crystal & symmetry & case & functional & remark & result & lab value \\
\hline
Cs$_2$MnCl$_4$ & C2/m, No. 12 & - & HSEsol & - & calculated widest band gap in the vicinity of the Fermi level 5.285 eV; calculated energy separation between the highest filled and lowest empty states 5.285 eV; highest spin moment of any atom 4.507 μ_B & Cs2MnCl4 (α (low-temperature, K2NiF4 type), I4/mmm): ordered moment = 4.9 μB (for Mn, 4.2 K, neutron diffraction) \\
Ba$_2$LaTaO$_6$ & C2/m, No. 12 & indium atom occupying a tantalum lattice site, 1 in 4 & r²SCANh & doubtful: a hybrid seldom loses a moment, so this one has probably kept a false state from its start & calculated widest band gap in the vicinity of the Fermi level 4.432 eV; calculated energy separation between the highest filled and lowest empty states 0.000 eV; total spin moment per cell 0.000 μ_B; highest spin moment of any atom 0.078 μ_B & - \\
La$_3$InO$_6$ & Cmc2$_1$, No. 36 & sulfur atom occupying an oxygen lattice site (site 4 of 4), 1 in 24 & DFT (PBEsol) & - & calculated widest band gap in the vicinity of the Fermi level 2.448 eV; calculated energy separation between the highest filled and lowest empty states 2.448 eV & - \\
SrCaPI & R3m, No. 160 & bromine atom occupying an iodine lattice site, 14.3% Br & r2SCAN meta-GGA & - & calculated widest band gap in the vicinity of the Fermi level 1.946 eV; calculated energy separation between the highest filled and lowest empty states 1.946 eV & - \\
UPbO$_4$ & Pbcm, No. 57 & lithium atom occupying a lead lattice site, 1 in 4 & DFT (PBEsol) & - & calculated widest band gap in the vicinity of the Fermi level 1.468 eV; calculated energy separation between the highest filled and lowest empty states 0.000 eV & - \\
Na$_2$TlAs & P2$_1$/m, No. 11 & lead atom occupying a sodium lattice site (next to 4 As, 5 Na and 3 Tl), 1 in 24 & HSE06 hybrid DFT & - & calculated widest band gap in the vicinity of the Fermi level 0.608 eV; calculated energy separation between the highest filled and lowest empty states 0.000 eV & - \\
ZnMoO$_4$ & C2/m, No. 12 & neutral molybdenum vacancy defect (site 2 of 2), 24-atom cell & r²SCAN+SOC & - & calculated widest band gap in the vicinity of the Fermi level 3.038 eV; calculated energy separation between the highest filled and lowest empty states 3.038 eV & undoped ZnMoO4 (wolframite, P2/c): band gap = 3.22 eV \\
In2GaAl3N6 & Pm & neutral In vacancy (site 2 of 2), 24-atom cell & B3PW91 & doubtful & calculated widest band gap in the vicinity of the Fermi level 1.175 eV & - \\
ordered Mg$_{0.5}$Hg$_{0.5}$Te & Pmn2$_1$, No. 31 & - & TM & - & calculated widest band gap in the vicinity of the Fermi level 0.786 eV; calculated energy separation between the highest filled and lowest empty states 0.786 eV & - \\
YSc$_2$InN$_4$ & C2/m, No. 12 & neutral nitrogen vacancy defect (next to 1 In, 3 Sc and 2 Y), 32-atom cell & HSE06 hybrid DFT & - & calculated widest band gap in the vicinity of the Fermi level 1.195 eV; calculated energy separation between the highest filled and lowest empty states 0.000 eV & - \\
ordered SnS$_{0.5}$Se$_{1.5}$ & P3m1, No. 156 & - & HSE06+D3(BJ) & - & calculated widest band gap in the vicinity of the Fermi level 1.281 eV; calculated energy separation between the highest filled and lowest empty states 1.281 eV & - \\
SiO$_2$ & R-3, No. 148 & germanium atom occupying a silicon lattice site, 1 in 12 & r²SCAN+rVV10 & - & calculated widest band gap in the vicinity of the Fermi level 6.048 eV; calculated energy separation between the highest filled and lowest empty states 6.048 eV & undoped SiO2 (phase not stated): band gap = 9.0 eV (300 K) \\
CoB$_2$O$_4$ & C2/c, No. 15 & antimony atom occupying a cobalt lattice site, 12.5% Sb & r2SCAN meta-GGA & not the ground state; doubtful & calculated widest band gap in the vicinity of the Fermi level 0.853 eV & - \\
CaI$_2$ & R-3m, No. 166 & neutral iodine vacancy defect, 36-atom cell & r²SCAN+rVV10 & - & calculated widest band gap in the vicinity of the Fermi level 2.523 eV; calculated energy separation between the highest filled and lowest empty states 1.227 eV & undoped CaI2 (P-3m1): band gap = 6.0 eV \\
Al4PAs3 & I-42m & Ge substituting for P, 1 in 5 & DD-RSH-CAM & - & calculated widest band gap in the vicinity of the Fermi level 1.378 eV & - \\
corundum-type In$_2$O$_3$ & R-3c, No. 167 & - & HSEsol & - & calculated widest band gap in the vicinity of the Fermi level 2.626 eV; calculated energy separation between the highest filled and lowest empty states 2.626 eV & band gap = 3.0 eV (corundum type, approximate) \\
GaSH & P1, No. 1 & phosphorus atom occupying a sulfur lattice site (site 1 of 2), 1 in 8 & r²SCAN+D3(BJ) & - & calculated widest band gap in the vicinity of the Fermi level 1.725 eV; calculated energy separation between the highest filled and lowest empty states 0.230 eV & - \\
RbAg$_3$S$_2$ & C2/m, No. 12 & - & r2SCAN meta-GGA & - & calculated widest band gap in the vicinity of the Fermi level 0.599 eV; calculated energy separation between the highest filled and lowest empty states 0.599 eV & - \\
chalcopyrite AgGaSe$_2$ & - & germanium atom occupying a selenium lattice site, 6.25% Ge & HSE06 hybrid DFT & - & calculated widest band gap in the vicinity of the Fermi level 0.939 eV; calculated energy separation between the highest filled and lowest empty states 0.939 eV & undoped AgGaSe2 (chalcopyrite, I-42d): band gap = 1.8 eV (298 K) \\
Sc3In2GaN6 & P-3m1 & neutral O interstitial, 36-atom cell & DD-RSH-CAM & - & calculated widest band gap in the vicinity of the Fermi level 1.679 eV; calculated energy separation between the highest filled and lowest empty states 1.679 eV & - \\
Pb$_3$Sn$_3$S$_4$Se$_2$ & P-1, No. 2 & aluminum atom occupying a tin lattice site (next to 3 S and 3 Se), 1 in 9 & HSE06 hybrid DFT & doubtful: the cells may differ in a second way, such as a distortion that only some of them made, so their differences needn't come from the stated change & calculated widest band gap in the vicinity of the Fermi level 0.929 eV & - \\
CsAuSe2S & C2/c & neutral Se vacancy, 30-atom cell & HSEsol & - & calculated widest band gap in the vicinity of the Fermi level 1.959 eV; calculated energy separation between the highest filled and lowest empty states 1.959 eV & - \\
GeSi$_{13}$ & C2, No. 5 & neutral germanium-on-silicon antisite defect (site 2 of 7), 56-atom cell & HSE06 hybrid DFT & - & calculated widest band gap in the vicinity of the Fermi level 1.104 eV; calculated energy separation between the highest filled and lowest empty states 1.104 eV & - \\
NaCa$_2$AgBr$_6$ & R3, No. 146 & indium atom occupying a calcium lattice site (site 1 of 2), 1 in 6 & DD-PBE0 & - & calculated widest band gap in the vicinity of the Fermi level 1.999 eV; calculated energy separation between the highest filled and lowest empty states 1.848 eV; total spin moment per cell 1 μ_B; highest spin moment of any atom 0.427 μ_B & - \\
KSc$_2$F$_7$ & Cmmm, No. 65 & - & r2SCAN meta-GGA & - & calculated widest band gap in the vicinity of the Fermi level 6.542 eV; calculated energy separation between the highest filled and lowest empty states 6.542 eV & - \\
M'-YTaO$_4$ & - & lead atom occupying a tantalum lattice site, 1 in 4 & HSE06 hybrid DFT & - & calculated widest band gap in the vicinity of the Fermi level 3.553 eV; calculated energy separation between the highest filled and lowest empty states 0.340 eV; total spin moment per cell 1 μ_B; highest spin moment of any atom 0.344 μ_B & YTaO4 (P2/c): optical gap = 5.1 eV (at an unstated temperature, from absorption and luminescence, on a powder) \\
wurtzite ZnO & - & cobalt atom occupying a zinc lattice site, 1 in 24 & HSE06 hybrid DFT & doubtful & calculated widest band gap in the vicinity of the Fermi level 2.019 eV & undoped ZnO (wurtzite, P63mc): band gap = 3.37 eV \\
In$_2$B$_5$N$_7$ & Cm, No. 8 & cadmium atom occupying an indium lattice site (site 2 of 2), 16.7% Cd & AM05 & doubtful: the cells may differ in a second way, such as a distortion that only some of them made, so their differences needn't come from the stated change & calculated widest band gap in the vicinity of the Fermi level 0.731 eV & - \\
zinc-blende GaP & F-43m & Bi substituting for P, 12.5% Bi & WC & - & calculated widest band gap in the vicinity of the Fermi level 0.343 eV; calculated energy separation between the highest filled and lowest empty states 0.343 eV & undoped GaP (zincblende, F-43m): band gap = 2.35 eV (0 K) \\
wurtzite ZnS & P63mc & Te substituting for S, 5.56% Te & GW (G0W0 from r²SCAN) & - & calculated widest band gap in the vicinity of the Fermi level 3.141 eV; calculated energy separation between the highest filled and lowest empty states 3.141 eV & undoped ZnS (P63mc): band gap = 3.87 eV \\
HfZr2TiS8 & Cm & neutral Hf-on-Zr antisite (site 2 of 2), 24-atom cell & r²SCAN+D3(BJ) & - & calculated widest band gap in the vicinity of the Fermi level 0.728 eV; calculated energy separation between the highest filled and lowest empty states 0.728 eV & - \\
ZnSiO$_3$ & Pnc2, No. 30 & - & HSE06 hybrid DFT & - & calculated widest band gap in the vicinity of the Fermi level 4.755 eV; calculated energy separation between the highest filled and lowest empty states 4.755 eV & - \\